Simulation summary

MgPbSnSe₃ (magnesium lead tin selenide) (P3m1), (112̄0)-oriented surface, film 8.3 angstroms in thickness | DFT-PBEsol | surface energy γ: 0.35 J/m^2
intermetallic ScIrRh₆ (Fm3̄m), neutral Sc vacancy (V_Sc), 32-site supercell, all Δμ = 0 relative to the elemental phases | DFT (r2SCAN) | E_f: 4.12 eV
LiReO₃ (lithium rhenium oxide) (R3c) | DFT-PBEsol | DOS within ~0.4 eV of EF: 0.454 states/eV per atom
TiMo2Al8 (Cm), W substituting for Mo (next to 12 Al), 1 in 10 | hybrid DFT (HSE06) (remark: doubtful: it includes the strain energy of another functional's geometry) | substitution energy E_sub: 0.67 eV
Ga₄BAs₃Sb₂ (R3m), neutral As vacancy (V_As) (site 1 of 3), simulation box of 40 atoms | DFT-PBEsol (remark: doubtful: the moment doesn't fit the electron count, so bands are partly filled on this k-mesh) | total spin magnetic moment of the cell: 0.556 μ_B | maximum local spin moment: 0.075 μ_B
MgCd₂Hg₂Te₅ (magnesium cadmium mercury telluride) (R3m), (112̄0)-oriented surface, film 9.2 angstroms in thickness | DFT-PBEsol | electron affinity χ: 4.05 eV
LiZnCl₃ (lithium zinc chloride) (C2/m), 2D form, number of layers: 1 | vdW-DF-cx | heat of formation: -1.49 eV/atom
La8As4PSe3 (R-3m), neutral As vacancy (site 2 of 2), 32-atom cell | DFT (r2SCAN) | DOS within ~0.4 eV of EF: 0.428 states/eV per atom
intermetallic Pt₅Al (P6̄2m) | DFT (r2SCAN) | DOS within ~0.4 eV of EF: 0.909 states/eV per atom
intermetallic Ir₅GaAl₄ (P4/mmm), neutral Ga antisite on the Al site (Ga_Al) (site 2 of 2), simulation box of 40 atoms | rMS-RPBEl | DOS within ~0.4 eV of EF: 0.383 states/eV per atom
zircon-type LuVO4 (I41/amd), W substituting for Lu, 25% W | r2SCAN+rVV10 | total spin magnetic moment of the cell: 1 μ_B | maximum local spin moment: 1.322 μ_B
intermetallic Ta₆VFe (100) surface (I4/mmm), film 6.7 angstroms in thickness | DFT (r2SCAN) | average nearest-neighbor distance: 2.661 Å | extent of the slab's atomic coordinates along the surface normal: 4.464 Å | minimum distance between any two atoms: 2.503 Å
intermetallic HfZr₅Ru₄ (P4/mmm) | r2SCAN-L (remark: doubtful: it includes the strain energy of another functional's geometry) | heat of formation: -0.53 eV/atom
chromium titanium aluminium carbide (TiCr₂AlC₂) (P6₃/mmc), Si at the C position (Si_C), 1/16 substitution | optPBE-vdW | DOS within ~0.4 eV of EF: 0.730 states/eV per atom | spin polarization near the Fermi level: 19.40 % | total spin magnetic moment of the cell: 14.03 μ_B | maximum local spin moment: 1.189 μ_B
intermetallic LaIrIn₂ (010) surface (Cmcm), film 15.3 angstroms in thickness | BEEF-vdW (remark: doubtful: it includes the strain energy of another functional's geometry) | surface energy γ: 0.82 J/m^2
scandium orthoniobate (ScNbO₄) (C2/m), (110)-oriented surface, film 11.1 angstroms in thickness | HSE12s | calculated minimum direct band gap: 5.461 eV [experimental value: bulk ScNbO4 (monoclinic wolframite-type, P2/c): band gap = 4.8 eV (powder, UV-vis diffuse reflectance)]
Te₂As₂S (P1̄) | rVV10 | heat of formation: -0.04 eV/atom
tetragonal SrZrO3 (I4/mcm) | MACE-MPA-0 (machine-learned potential) | mean atomic volume: 14.4 Å³ per atom [experimental value: SrZrO3 (Pnma): volume = 13.79 Å³/atom (diffraction)]
Ga₄P₃As (P222₁) | r2SCAN+D3(BJ) | calculated largest Eg near the Fermi energy: 1.722 eV | calculated energy gap between occupied and unoccupied states: 1.722 eV [experimental value: GaP0.75As0.25 (alloy, F-43m): band gap = 2.12 eV (300 K, indirect, single-crystal epitaxial film, optical measurement)]
K4AuCuAs2 (C2/m), neutral K vacancy, 32-atom cell | DFT (r2SCAN) | mean radial displacement of the defect's first coordination shell (positive outward): -0.077 Å | largest atomic shift in the host crystal: 0.694 Å
intermetallic MgLa₁₄Bi (P4/mmm), neutral La vacancy (V_La) (site 5 of 5), 32-site supercell, all Δμ = 0 relative to the elemental phases | rSCAN (remark: doubtful: it includes the strain energy of another functional's geometry) | E_f: 1.08 eV
intermetallic CoNiCu₃Al₅ (P4mm) | r2SCAN+rVV10 | mean atomic volume: 12.3 Å³ per atom
Nb2W4C3N3 (P3m1), Ta substituting for Nb (next to 6 C), 25% Ta | DFT (r2SCAN) | DOS within ~0.4 eV of EF: 0.243 states/eV per atom
PbGeTeO6 (P312), (11-20) surface, 10.2 Å film | DFT (LDA) (remark: doubtful: it includes the strain energy of another functional's geometry) | surface energy γ: 1.15 J/m^2